Calculated properties

SevenNet-0 (machine-learned potential) predicts that zinc-blende SiGe has a cell volume per atom of 22 Å^3/atom.
PET-OMAD-S (machine-learned potential) gives Ag₂InGaS₄ (I4̄) (at a pressure of 2 GPa) a cell volume per atom of 22 Å^3/atom.
MACE-MPA-0 (machine-learned potential) gives Mn₂AlSb (P2₁) (+2% strain applied along the [001] axis) a cell volume per atom of 15 Å^3/atom.
MACE-MPA-0 (machine-learned potential) gives Cu3Sn (Pmmn) (at 3 GPa) a cell volume per atom of 14 Å^3/atom. Experiment gives Cu3Sn (Pmmn) at ambient pressure a volume of 14.05 Å³/atom (diffraction).